Computed values

Sc5Rh4Ge10 (space group P4/mbm); r²SCAN; formation energy -0.74 eV per atom
Na3SI (space group Pnma), (001) surface; r²SCAN+rVV10; surface energy 0.38 J/m²
HgCd7Te8 (space group F-43m); DD-RSH-CAM with spin-orbit coupling; theoretical band gap 1.35 eV
LiIn3As2S2 (space group P-4m2); r²SCAN; formation energy -0.74 eV per atom
BeTe (space group F-43m); r²SCAN+rVV10; surface energy of the lowest termination of (001) 0.698 J/m²
AgHg2O2(NO3) (space group Pnma); r²SCAN+D4; exfoliation energy 33.2 meV/Å²
Ta3AlC (space group Cmcm); r²SCAN; resistivity times mean free path 18.7 10⁻¹⁶ Ω m²; resistivity times mean free path, along the best axis 14.5 10⁻¹⁶ Ω m²; resistivity times mean free path, along the worst axis 40.2 10⁻¹⁶ Ω m²; spin polarisation of the current, negative for the minority spin 0.00 %
GaAlSb2 (space group R3m); G0W0 from r²SCAN; theoretical band gap by G0W0 1.19 eV
ScIn3S6 (space group R3); r²SCAN+rVV10; net magnetic moment 0.00 μB per atom
Sc4HfN4 (space group R-3m), interstitial F atom (F_i); r²SCAN; binding energy of one added F atom 5.37 eV; volume that one added F atom takes up -0.9 Å³; change of the cell's net moment with one F atom added 0.00 μB
Th5Si4(101) (space group P4_12_12); r²SCAN; surface energy 1.23 J/m²
LiSmS2 (space group R-3m); r²SCAN; bulk modulus 49 GPa
Sr3MoO6 (space group R-3), interstitial Ga atom (Ga_i); the study of a defect (r²SCAN, against HSE06's band edges); defect's formation energy in mid-gap, under the growth that favours it -0.64 eV; interstitial's formation energy in mid-gap, from its element -1.41 eV
ZrVC2 (space group R-3m); r²SCAN; formation energy -0.66 eV per atom
Ca2InCl5 (space group P21/c); r²SCAN+rVV10; volume 24.6 Å³ per atom
Pd7Cd4Ga6(111) (space group Im-3m); RPBE; adsorption energy of N by RPBE 0.43 eV
ZrSi2O6 (space group C2/c), interstitial As atom (As_i); the study of a defect (r²SCAN, against HSE06's band edges); defect's formation energy in mid-gap, under the growth that favours it 3.75 eV; interstitial's formation energy in mid-gap, from its element 3.75 eV
CsYHgSe3 (space group Cmcm); HSE06+D3; formation energy -1.47 eV per atom
Ho3TaO7 (space group C2221); HSE06 with spin-orbit coupling where it matters, at 300 K (remark: without spin-orbit coupling); density-of-states mass of the electrons in HSE06 1.56 mₑ
L10 PdZn (space group P4/mmm); r²SCAN+rVV10; volume 13.7 Å³ per atom [observed: volume = 14.06 Å³/atom (diffraction)]
alpha-ThSi2-type LaSi2, face: (0 0 1), rich: Si; r²SCAN; surface energy of the lowest termination of (001) at the Si-rich limit 0.83 J/m²; work function of the lowest termination of (001) at the Si-rich limit 3.75 eV
Ti3Te4 (space group C2/m); r²SCAN+rVV10; volume 24.6 Å³ per atom
MgCdSi2As4 (space group I-4), interstitial C atom (C_i); the study of a defect in DD-RSH-CAM (with r²SCAN's lattice and size correction); defect's donor level by DD-RSH-CAM, below the conduction-band bottom 1.18 eV; defect's acceptor level by DD-RSH-CAM, above the valence-band top 1.44 eV; defect's deepest level by DD-RSH-CAM, from the nearer band edge 0.76 eV
CdZnTeSe (space group R3m); HSE06+D3; net magnetic moment 0.00 μB per atom
Gd2Ni2In (space group Cmmm); r²SCAN; theoretical band gap 0.00 eV
YZr4N4(001) (space group I4/m); r²SCAN; work function 2.44 eV
CuPdS2 (space group Pmna); r²SCAN; density 5.30 g/cm³; energy above competing phases 35 meV/atom; cohesive energy 3.81 eV/atom; states at Fermi level 0.29 per eV per atom
CaPtO3 (space group Cmcm); HSE; theoretical band gap 3.09 eV
Y3Ni19B10 (space group C2/m); revTPSS; density 7.72 g/cm³; states at Fermi level 0.54 per eV per atom
P4S7 (space group P2_1/c); r²SCAN+rVV10; shear modulus 6 GPa; Young's modulus 16 GPa
Ba3Ir4In4 (space group I-43m); r²SCAN; bulk modulus 83 GPa
NiTiO3 (space group R3c); r²SCAN+U; net magnetic moment 0.00 μB per atom [observed: NiTiO3 (R-3): saturation moment per atom = 0.446 μB (in a saturating field, 1.5 K, pulsed-field magnetisation)]